Computed values

r²SCAN+SOC gives NiAs-type CrSe in #194 (remark: not the ground state) a density of states within about 0.2 eV of the Fermi level of 0.352 states/eV per atom, a largest spin moment on one atom of 3.892 μB and a largest orbital moment on one atom, in size of 0.004 μB. In the lab, it shows an ordered moment of 2.9 μB (powder, for Cr, in the basal plane, neutron diffraction).
r2SCAN predicts that C2SbSc4Te in #187 has a density of states within about 0.2 eV of the Fermi level of 0.285 states/eV per atom.
PBEsol gives C3PtSi3Sn in #6 a density of states within about 0.2 eV of the Fermi level of 0.213 states/eV per atom, a shear modulus (Hill average) of 48.50 GPa, a Young's modulus (Hill average) of 132.2 GPa, a Poisson's ratio (Hill average) of 0.362, a longitudinal speed of sound in a polycrystal of 5.817 km/s and a transverse speed of sound in a polycrystal of 2.701 km/s.
vdW-DF3-opt1 gives InY2Ag in P4/mmm a density of states within about 0.2 eV of the Fermi level of 0.793 states/eV per atom, a mean Fermi velocity of 3.222 10⁵ m/s, a shear modulus (Hill average) of 31.05 GPa, a Young's modulus (Hill average) of 81.30 GPa, an elastic constant C11 of 96.45 GPa and an elastic constant C12 of 51.94 GPa.
optB88-vdW predicts that BaCu2P2 in #139 has a density of states within about 0.2 eV of the Fermi level of 0.519 states/eV per atom.
HSE06 predicts that Ag3CrS4 in #215 has a density of states within about 0.2 eV of the Fermi level of 0.518 states/eV per atom, a spin polarisation near the Fermi level of 14.66 % and a largest spin moment on one atom of 2.131 μB.
mBEEF predicts that AgAl4Ca in #216 (remark: doubtful) has a density of states within about 0.2 eV of the Fermi level of 0.658 states/eV per atom.
LDA gives Rh2CuAl in P4/mmm (on the lattice of Ni2CuAl) a density of states within about 0.2 eV of the Fermi level of 0.919 states/eV per atom and a mean Fermi velocity of 3.593 10⁵ m/s.
r2SCAN gives B2MoTa in #38 a density of states within about 0.2 eV of the Fermi level of 0.362 states/eV per atom, a mean Fermi velocity of 5.867 10⁵ m/s, a Drude plasma energy (mean over directions) of 6.015 eV and a resistivity times mean free path, ρλ (mean over directions) of 9.320 10⁻¹⁶ Ω m².
AM05 predicts that FeIr7 in #225 (at 15 gigapascals) (remark: not the ground state) has a density of states within about 0.2 eV of the Fermi level of 1.071 states/eV per atom, a spin polarisation near the Fermi level of 7.07 % and a largest spin moment on one atom of 1.059 μB.
HSE06 predicts that Se2Te2WZr in #10 has a density of states within about 0.2 eV of the Fermi level of 0.445 states/eV per atom.
LDA gives GeIn2Te4 in R-3m a density of states within about 0.2 eV of the Fermi level of 0.263 states/eV per atom, a shear modulus (Hill average) of 15.20 GPa, a Young's modulus (Hill average) of 40.10 GPa, an elastic constant C11 of 77.59 GPa, an elastic constant C12 of 30.83 GPa and an elastic constant C13 of 26.26 GPa.